{"formula": "ordered In1.5Al0.5O3", "sg": "R3, rhombohedral", "case": "In-site Ge (GeIn) (site 3 of 3), 16.7% Ge doping", "xc": "HSE", "remark": "doubtful: the moment doesn't fit the electron count, so bands are partly filled on this k-mesh", "computed largest spacing between adjacent energy levels near the Fermi level [eV]": 2.328, "computed energy of the lowest unoccupied state relative to the highest occupied state [eV]": 0.000, "total spin magnetic moment of the cell [μ_B]": 0.778, "largest single-site spin moment (m_max) [μ_B]": 0.279}
{"formula": "ordered MoS0.5Te1.5", "sg": "P3m1, trigonal", "case": "Te-site Sb (SbTe) (site 3 of 3), 16.7% Sb doping", "xc": "DFT-LDA", "remark": "doubtful", "total spin magnetic moment of the cell [μ_B]": 0.200, "largest single-site spin moment (m_max) [μ_B]": 0.136}
{"formula": "vacancy-ordered double perovskite Cs2SnI6", "case": "(111)-oriented surface, d_slab = 20.9 Å", "xc": "r²SCAN", "remark": "doubtful: it includes the strain energy of another functional's geometry", "E_surf [J m-2]": 0.06}
{"formula": "WC-type MoN", "sg": "P-6m2", "xc": "rSCAN", "density of states within about 0.4 eV of the Fermi energy [states/eV per atom]": 0.547}
{"formula": "CdMg2Zn2O5", "sg": "Cm, monoclinic", "xc": "GGA-PBE", "volume [Å^3/atom]": 13.1}
{"formula": "Ni3Fe", "sg": "I4/mmm, tetragonal", "case": "(100)-oriented surface, d_slab = 7.1 Å", "xc": "GGA-PBEsol", "remark": "doubtful: it includes the strain energy of another functional's geometry", "E_surf [J m-2]": 2.95}
{"formula": "Sc2InAl2N5", "sg": "R3m", "case": "Zn substituting for Al (site 2 of 2), 1 in 8", "xc": "DFT-LDA", "total spin magnetic moment of the cell [μ_B]": 0.988, "largest single-site spin moment (m_max) [μ_B]": 0.144}
{"formula": "orthorhombic perovskite BaTiO3", "case": "ε_biaxial = +1%, strain plane (001)", "experiment": "BaTiO3 (Amm2): a = 3.986, b = 5.674, c = 5.69 Å (diffraction, on the paper's own axes)", "xc": "DFT-LDA", "length of lattice vector a [Å]": 3.974, "b lattice parameter [Å]": 5.661, "c [Å]": 5.585}
{"formula": "ZrO2", "sg": "Pca2_1, orthorhombic", "case": "(100)-oriented surface, d_slab = 5.3 Å", "xc": "GGA-PBEsol", "ionization potential [eV]": 7.36}
{"formula": "AlB2-type LuSi2", "case": "(11-20)-oriented surface, d_slab = 4.1 Å", "xc": "GGA-PBE", "E_surf [J m-2]": 0.91}
{"formula": "MgV2O6", "sg": "C2/m, monoclinic", "xc": "DFT-LDA", "average nearest-neighbor distance around V (CN = 4) [Å]": 1.749}
{"formula": "C", "sg": "Fd-3m", "case": "(110) surface, 6.3 Å film, hydrogen-capped", "experiment": "bulk C (diamond, Fd-3m): smallest direct gap 7.3 eV (Γ25'v to Γ15c)", "xc": "HSE", "computed minimum direct band gap [eV]": 3.007}
{"formula": "InGaN2", "sg": "R3m", "case": "O substituting for N (next to 4 Ga), 6.25% O", "xc": "GGA-PBE", "length of lattice vector a [Å]": 3.405, "c [Å]": 33.58, "mean dopant-site bond length (CN = 4) [Å]": 2.124, "volume change per atom [%]": 0.956}
{"formula": "α-GeSe", "sg": "Pnma, orthorhombic", "case": "sheet, layer count 1", "experiment": "GeSe (Pnma): band gap 1.26 eV (nanostructure, 4 layers, diffuse reflectance)", "xc": "HSE", "computed energy band gap [eV]": 1.60}
{"formula": "In3GaN3As", "sg": "Cm", "xc": "PET-OMAD-S (machine-learned potential)", "bulk modulus K [GPa]": 98}
{"formula": "HfScW2Mo2", "sg": "Imm2, orthorhombic", "xc": "AM05", "density of states within about 0.4 eV of the Fermi energy [states/eV per atom]": 0.785}
{"formula": "ordered Ge1.5Si1.5C", "sg": "P3m1, trigonal", "case": "neutral Si on the C site (SiC) (next to 3 Ge and 1 Si), 32 atoms per supercell", "xc": "r²SCAN", "density of states within about 0.4 eV of the Fermi energy [states/eV per atom]": 0.108}
{"formula": "TiTaSi4", "sg": "F222, orthorhombic", "case": "(110)-oriented surface, d_slab = 8.3 Å", "xc": "GGA-PBEsol", "average nearest-neighbor distance [Å]": 2.506, "separation of the film's two opposite outermost atomic planes [Å]": 7.230, "separation of the closest pair of atoms [Å]": 2.471}
{"formula": "rock-salt KCl", "sg": "Fm-3m", "experiment": "electronic permittivity 2.2, refractive index 1.49 (at 1064 nm)", "xc": "DFT-LDA", "average high-frequency dielectric constant": 2.422, "isotropically averaged refractive index n(λ → ∞)": 1.556, "linear birefringence (e-ray index minus o-ray index)": 0.000}
{"formula": "Ge2SbGaTe5", "sg": "P3m1, trigonal", "case": "Ge-site In (InGe) (site 1 of 2), 25% In doping", "xc": "rev-vdW-DF2", "length of lattice vector a [Å]": 4.225, "c [Å]": 16.78, "mean dopant-site bond length (CN = 6) [Å]": 3.029, "volume change per atom [%]": 1.534}
{"formula": "Pb2SnO3", "sg": "P2_1/m, monoclinic", "case": "neutral Cu interstitial defect (Cu_i), 24 atoms per supercell", "xc": "GGA-PBE", "remark": "doubtful", "total spin magnetic moment of the cell [μ_B]": 0.000, "largest single-site spin moment (m_max) [μ_B]": 0.000}
{"formula": "GaAl2AsSb2", "sg": "Imm2", "case": "(010) surface, 6.4 Å film", "xc": "GGA-PBEsol", "CBM depth below vacuum [eV]": 4.69}
{"formula": "TaW7N8", "sg": "Pm, monoclinic", "case": "neutral N-site vacancy (VN) (site 8 of 8), 32-atom supercell, referenced to the pure elements", "xc": "AM05", "remark": "doubtful: it includes the strain energy of another functional's geometry", "defect formation enthalpy ΔHf [eV]": 1.14}
{"formula": "Te-I", "case": "(0001)-oriented surface, d_slab = 15.9 Å", "experiment": "Te (hexagonal, P3121): work function 4.95 eV", "xc": "DFT-LDA", "work function Φ [eV]": 4.90}